Simulation summary

SevenNet-0 (machine-learned potential) gives AgOTeY (R3m) a bulk modulus of 44 GPa. PBE+D3(BJ) gives Ga4SSe2Te (P3m1) a bulk modulus of 30 GPa. PBEsol gives CNZr3 (R-3) a bulk modulus of 198 GPa. GFN1-xTB (tight binding) gives Pb3Se4Sn (Cmmm) a bulk modulus of 99 GPa. MACE-MPA-0 (machine-learned potential) gives Co3Pd (C2/m) a bulk modulus of 180 GPa. SevenNet-0 (machine-learned potential) predicts that 3C-SiC (F-43m) has a bulk modulus of 206 GPa. As measured, it has a bulk modulus of 224 GPa (β (cubic)). MACE-MPA-0 (machine-learned potential) gives CuNaO (P4/mmm) a bulk modulus of 56 GPa. MACE-MPA-0 (machine-learned potential) predicts that GaN4Sc2Y (P4/mmm) has a bulk modulus of 179 GPa. PET-OMAD-S (machine-learned potential) predicts that GaTaC2 (P63mc) has a bulk modulus of 165 GPa. PET-OMat-S (machine-learned potential) predicts that V2NP (R-3m) has a bulk modulus of 211 GPa. MACE-MPA-0 (machine-learned potential) predicts that PtSb3Sc5 (P6_3/mcm) has a bulk modulus of 73 GPa. PET-OMat-S (machine-learned potential) gives Zr4MgAlC2 (P-6m2) a bulk modulus of 96 GPa. PET-MAD-S 1.6 (machine-learned potential) gives NbW5 (Cmmm) a bulk modulus of 210 GPa. r2SCAN gives NiSiTa (F-43m) a bulk modulus of 202 GPa. LDA gives ordered InSe0.5S0.5 (P-6m2) a bulk modulus of 35 GPa. PBEsol predicts that ThNi2H2 (P6/mmm) has a bulk modulus of 149 GPa. PET-OMat-S (machine-learned potential) gives MnO6Zn5 (P3m1) a bulk modulus of 123 GPa. PBEsol predicts that AlGaO3 (Pm-3m) has a bulk modulus of 184 GPa. EAM (force field) gives L12 AuCu3 a bulk modulus of 105 GPa. When AuCu3 (Pm-3m) is measured, the bulk modulus is 152 GPa. PBEsol predicts that Sn7Si (P-43m) has a bulk modulus of 46 GPa. PET-OMat-S (machine-learned potential) gives Ga3In2Ti3 (P-6m2) a bulk modulus of 78 GPa. SevenNet-l3i5 (machine-learned potential) gives Te2MoO9 (Cmmm) a bulk modulus of 133 GPa. PET-OMat-S (machine-learned potential) predicts that CoCu3 (R-3m) has a bulk modulus of 153 GPa. PBEsol predicts that SrCuOS (Cmcm) has a bulk modulus of 63 GPa. SevenNet-0 (machine-learned potential) predicts that ZrNb3O8 (P2/m) has a bulk modulus of 203 GPa. PBEsol predicts that rock-salt lead selenide has a bulk modulus of 54 GPa. Experiment gives it a bulk modulus of 48.5 GPa. PET-OMat-S (machine-learned potential) gives luzonite-type In0.75Ga0.25As (P-43m) a bulk modulus of 51 GPa. SevenNet-l3i5 (machine-learned potential) predicts that CoHf2Ni3Si4 (C222) has a bulk modulus of 199 GPa. SevenNet-0 (machine-learned potential) gives ordered InP0.375As0.625 (Pm) (Pm order with 46% unlike pairs) a bulk modulus of 47 GPa. PBEsol gives ordered Ta0.5Nb0.5C (P-6m2) a bulk modulus of 327 GPa. MEAM (force field) predicts that CoFe2Mn (P-6m2) has a bulk modulus of 177 GPa. MACE-MPA-0 (machine-learned potential) gives Sr2AlNbO6 (P4/mmm) a bulk modulus of 158 GPa.